Crystal & Space group & Case & Method & Remark & Conduction band minimum below the vacuum level [eV] & expt. \\
\hline
BN & F-43m & (110) surface, 16.6 Å film & PBE & - & 4.17 & BN (cubic, F-43m): electron affinity -0.3 eV \\
NaCl-type tin(II) telluride & - & (001) slab, slab thickness = 9.6 Å & LDA & - & 4.12 & SnTe (cubic, Fm-3m): electron affinity 4.5 eV (298 K) \\
R8 silicon & R-3, no. 148 & (10-11) slab, film thickness: 10.5 Å, termination: H & LAK & - & 3.64 & - \\
trigonal yttrium oxyfluoride & - & (0001) slab, slab thickness = 18.8 Å & LDA & - & 2.10 & - \\
BiSbSeTe2 & R3m, no. 160 & 2D slab, 3L & r2SCAN+rVV10 & doubtful & 4.07 & - \\
PbSe (lead selenide) & - & film, in (001) orientation,, about 9 Å thick, with tin in place of the outermost lead & WC & - & 4.09 & - \\
WMoS4 & Pmma, no. 51 & 2D slab, 3L & optB88-vdW & - & 4.50 & - \\
Al2GaPAs2 & Imm2, no. 44 & (100) slab, slab thickness = 9.9 Å & PBE & - & 4.49 & - \\
Y2CSe & R-3m, no. 166 & (11-20) slab, slab thickness = 7.4 Å & PBEsol & - & 2.63 & - \\
SiGeN2O & P21, no. 4 & (100) slab, slab thickness = 19.1 Å & LDA & - & 3.86 & - \\
wurtzite aluminum phosphide & P63mc, no. 186 & (11-20) slab, slab thickness = 3.9 Å & PBE+rVV10L & - & 3.78 & - \\
Bi2Te3-type indium(III) telluride & - & (11-20) slab, slab thickness = 4.3 Å & PBEsol & - & 4.34 & - \\
Cd4ZnTe5 & Imm2, no. 44 & (100) slab, slab thickness = 9.2 Å & PBEsol & - & 3.74 & - \\
Li2TiF6 & P42/mnm & (001) surface, 17.8 Å film & PBEsol & - & 3.62 & - \\
InSe (indium monoselenide) & Pnnm, no. 58 & (001) slab, slab thickness = 6.2 Å & PBEsol & - & 4.68 & InSe (layered, R3m): electron affinity 4.45 eV (few layers) \\
HfZrN2Cl2 & - & In atom occupying a Zr lattice site in a sheet, 1 out of 4 & PBE & doubtful & 6.30 & - \\